Simulation summary

| Formula | Symmetry | Case | measured | Functional | Remark | Result |
|---|---|---|---|---|---|---|
| HfReS2Se2 | P-6m2 | +2.4% biaxial strain in the (0001) plane | - | PBE+D3(BJ) | - | unit cell dimension a 3.508 Å; unit-cell parameter c 12.07 Å; ρ_calc 7.574 g/cm^3; average distance from each atom to its closest neighbor 2.554 Å; min. Se–1NN distance 2.655 Å; longest Se bond length in the first coordination shell 2.655 Å |
| Si | Ia-3, #206 | at a pressure of 4.5 GPa | - | WC | - | lowest ω_opt(Γ) (< 0 if imaginary) 137.3 cm^-1 |
| MgHg2S3 | P3m1 | - | - | r²SCAN | - | computed direct band gap 0.666 eV |
| V2SSe3 | P3m1, #156 | +2% (0001) biaxial strain | - | PBE+D3(BJ) | - | total magnetic moment per atom 0.3 Bohr magnetons per atom |
| Pb5Zr3Ti2O15 (lead zirconium titanium oxide) | R3m, #160 | - | - | GGA-PBE | - | computed direct band gap 2.724 eV |
| In3Ag5O4 (indium silver oxide) | C2/m, #12 | at a pressure of 5 GPa | - | GGA-PBE | - | atomic volume 17 Å3/atom |
| Na2HCl | R-3m, #166 | +1% (0001) biaxial strain | - | GGA-PBEsol | - | lowest ω_opt(Γ) (< 0 if imaginary) 127.5 cm^-1; mean clamped-ion dielectric constant 2.852; isotropically averaged refractive index n(λ → ∞) 1.689; linear birefringence (e-ray index minus o-ray index) -0.036 |
| YInO3 | R3c | - | - | GGA-PBE | - | harmonic mean of the directional hole effective masses 2.071 m0 |
| P-AuBr | - | uniaxially strained by -1% along [100] | unstrained AuBr (P42/ncm): volume 28.02 Å³/atom (diffraction) | PBE+D3(BJ) | - | atomic volume 27 Å3/atom |
| zinc-blende GaSb | F-43m | - | density 5.61 g/cm³ (cubic), a = 6.1 Å (zincblende, 298 K) | GGA-PBE | - | ρ_calc 5.291 g/cm^3; average distance from each atom to its closest neighbor 2.692 Å; unit cell dimension a 6.218 Å; average of the 4 shortest interatomic distances from the Sb site 2.692 Å |
| B2NSb | P3m1, #156 | - | - | LDA | - | density of states N(E) averaged over approximately EF ± 0.4 eV 0.222 states/eV per atom |
| ZnNiO2 (zinc nickel oxide) | R-3m, #166 | - | - | GGA-PBEsol | - | total magnetic moment per atom 0.5 Bohr magnetons per atom |
| Ti2CN | P3m1 | +1.2% uniaxial strain along [0001] | - | GGA-PBE | - | atomic volume 10 Å3/atom |
| PdCs2I2F4 | C2/m, #12 | uniaxially strained by +1% along [010] | - | GGA-PBE | doubtful | harmonic mean of the directional hole effective masses 0.220 m0 |
| Al4SbAs3 | P-43m | +1.5% biaxial strain in the (001) plane | - | GGA-PBE | - | computed direct band gap 0.620 eV |
| FeNiP (iron nickel phosphide) | Pm, #6 | -1% (010) biaxial strain | - | GGA-PBE | - | longest Fe bond length in the first coordination shell 2.712 Å; out-of-plane strain ε⊥ for the (010) orientation 1.101 % |
| AlP (aluminum phosphide) | Pa-3, #205 | - | AlP (F-43m): Debye temperature 687 K (300 K); AlP (zincblende, F-43m): Vickers hardness 9.4 GPa | GFN1-xTB (tight binding) | - | empirically predicted hardness HV 5.417 GPa; vL (polycrystal) 6.852 km/s; S-wave velocity of the polycrystalline material 3.853 km/s; elastic Debye temperature θD 470.9 K |
| Mg2AlNbS6 | R3 | - | - | GGA-PBEsol | doubtful | effective mass of electrons 0.75 m0 |
| HfPtSi2 (hafnium platinum silicide) | Pmma, #51 | - | - | GGA-PBE | - | unit cell dimension a 7.405 Å; b 3.660 Å; unit-cell parameter c 4.858 Å; ρ_calc 10.84 g/cm^3; average distance from each atom to its closest neighbor 2.577 Å |
| AlB3As4 | Imm2 | - | - | LDA | - | computed direct band gap 0.699 eV |
| wurtzite AlSb | - | -2.4% (11-20) biaxial strain | unstrained AlSb (F-43m): smallest direct gap 2.22 eV (300 K, optical) | GLLB-SC | - | computed direct band gap 1.502 eV |
| MoO2Br2 | - | two-dimensional crystal, under an in-plane biaxial strain of +1% | - | optB88-vdW | - | strain-induced change in total energy 1.640 meV/atom; mean normal membrane stress (tension positive) 0.878 N/m |
| Bi-2212 (Cu2CaSr2Bi2O8) | I4/mmm, #139 | at a pressure of 3 GPa | Cu2CaSr2Bi2O8 (2212, I4/mmm) at ambient pressure: density 6.4 g/cm³; Cu2CaSr2Bi2O8 (Bi2212, I4/mmm) at ambient pressure: a = 3.814 Å (approximate, pseudo-tetragonal cell) | PBE+D3(BJ) | - | unit cell dimension a 3.699 Å; unit-cell parameter c 30.42 Å; ρ_calc 7.090 g/cm^3; average distance from each atom to its closest neighbor 2.144 Å; min. Bi–1NN distance 2.055 Å; longest Bi bond length in the first coordination shell 2.055 Å |
| WMoS4 (tungsten molybdenum sulfide) | - | two-dimensional crystal, under an in-plane biaxial strain of +2% | - | GGA-PBE | - | computed direct band gap 1.501 eV |